{"compound": "CdZn2Te3", "space_group": "C2221", "method": "PET-OMAD-S+D3(BJ) (machine-learned potential)", "formation energy [eV/atom]": -0.3}
{"compound": "KBa₄Sb₃O", "space_group": "I4/mcm", "method": "SevenNet-0 (machine-learned potential)", "elastic constant C44 [GPa]": 11.08, "Poisson's ratio (Hill average)": 0.292, "longitudinal speed of sound in a polycrystal [km/s]": 2.560, "transverse speed of sound in a polycrystal [km/s]": 1.389, "elastic Debye temperature [K]": 138.1}
{"compound": "LiRuP", "space_group": "P-62m", "method": "PET-OMat-S (machine-learned potential)", "shear modulus (Hill average) [GPa]": 70.04, "Young's modulus (Hill average) [GPa]": 179.1, "elastic constant C11 [GPa]": 297.1, "elastic constant C12 [GPa]": 105.0, "elastic constant C13 [GPa]": 104.6, "elastic constant C33 [GPa]": 123.0}
{"compound": "Ag5AuSn2", "space_group": "Pm", "system": "on the lattice of Ag5CuSn2", "method": "DFT (PBEsol)", "density of states within about 0.2 eV of the Fermi level [states/eV per atom]": 0.259}
{"compound": "Co2PdPtCu4", "space_group": "P4mm", "method": "LAK", "density of states within about 0.2 eV of the Fermi level [states/eV per atom]": 0.668, "spin polarisation near the Fermi level [%]": -57.45, "largest spin moment on one atom [μB]": 2.188}
{"compound": "Pt₆InAl", "space_group": "P4/mmm", "system": "1.5 GPa", "method": "DFT (PBEsol)", "density of states within about 0.2 eV of the Fermi level [states/eV per atom]": 0.708}
{"compound": "V₃NiSi₄", "space_group": "R3", "method": "LAK", "density of states within about 0.2 eV of the Fermi level [states/eV per atom]": 0.618}
{"compound": "Sb₂AlP₂As", "space_group": "P3m1", "system": "in the In₂AlP₂As lattice", "method": "r2SCAN meta-GGA", "mean distance to the nearest neighbour [Å]": 2.480, "mean distance from the Sb site to its 4 nearest neighbours [Å]": 2.646}
{"compound": "CdZn₅Sb₄", "space_group": "P-42m", "method": "HSE06 hybrid DFT", "computed band gap [eV]": 0.0}
{"compound": "AgSbV2O6", "space_group": "R3", "method": "optB88-vdW", "density of states within about 0.2 eV of the Fermi level [states/eV per atom]": 0.630, "spin polarisation near the Fermi level [%]": 100, "largest spin moment on one atom [μB]": 1.283}
{"compound": "hexagonal WSi2", "space_group": "P6222", "method": "SevenNet-0 (machine-learned potential)", "volume [Å³/atom]": 14, "experiment": "WSi2 (I4/mmm): volume 13.48 Å³/atom (diffraction)"}
{"compound": "NbWTe₄", "space_group": "P-6m2", "method": "rVV10", "elastic constant C33 [GPa]": 47.58, "elastic constant C44 [GPa]": 14.68}
{"compound": "ZnSiCS", "space_group": "P3m1", "method": "GW (G₀W₀@PBE)", "computed smallest direct gap [eV]": 3.307}
{"compound": "SrCd₃O₄", "space_group": "Pm-3m", "method": "PET-OMat-S (machine-learned potential)", "bulk modulus [GPa]": 108}
{"compound": "ScInN₂", "space_group": "R-3m", "method": "r2SCAN meta-GGA", "hole mass (harmonic mean over directions) [m_e]": 0.423}
{"compound": "B₄SbP₃", "space_group": "P-43m", "system": "under biaxial strain of +1% in the (110) plane", "method": "GFN1-xTB (tight binding)", "volume [Å³/atom]": 13}
{"compound": "Mo", "method": "r2SCAN meta-GGA", "volume [Å³/atom]": 16, "experiment": "volume 15.59 Å³/atom (diffraction)"}
{"compound": "CuGaTe₂", "space_group": "R3m", "method": "DFT (PBEsol)", "formation energy [eV/atom]": -0.2, "experiment": "CuGaTe2 (I-42d): formation enthalpy -168.2 kJ/mol, or -0.4358 eV/atom"}
{"compound": "CdZn₂O₃", "space_group": "C2", "method": "DFT (PBE)", "lattice constant a [Å]": 10.74, "lattice constant b [Å]": 4.790, "lattice constant c [Å]": 6.791, "density [g/cm³]": 5.839, "mean distance to the nearest neighbour [Å]": 2.041, "β of the conventional cell [°]": 108.5}
{"compound": "Ga₂TeSe", "space_group": "R3m", "system": "under biaxial strain of +2% in the (0001) plane", "method": "DFT-LDA", "energy relative to the unstrained cell [meV/atom]": 5.875, "mean in-plane stress, positive in tension [GPa]": 1.761}
{"compound": "Ga₄InP₄As", "space_group": "R3m", "method": "r2SCAN meta-GGA", "remark": "doubtful: it includes the strain energy of another functional's geometry", "formation energy [eV/atom]": -0.5}
{"compound": "WTe₂", "space_group": "Pmn2₁", "method": "PBE+D3(BJ)", "lattice constant a [Å]": 3.488, "lattice constant b [Å]": 6.268, "lattice constant c [Å]": 13.57, "density [g/cm³]": 9.832, "mean distance to the nearest neighbour [Å]": 2.746, "experiment": "a = 3.496, b = 6.282, c = 14.073 Å (orthorhombic Td, earlier experimental lattice parameter, on the paper's own axes), density 9.49 g/cm³ (orthorhombic)"}
{"compound": "InGa₃Se₃S", "space_group": "P3m1", "method": "PBEsol+D3(BJ)", "volume [Å³/atom]": 23}
{"compound": "Pb₃GeO₅", "space_group": "I4/mcm", "method": "DFT (PBEsol)", "formation energy [eV/atom]": -1.3}